formula  symmetry  method  mean atomic volume [Å3/atom]  observed
LiNbO3-type FeInO3  -  r2SCAN meta-GGA  11  FeInO3 (P63/mmc): volume = 11.67 Å³/atom (296 K, diffraction)
Y3O  R-3c, No. 167  r2SCAN+rVV10  23  -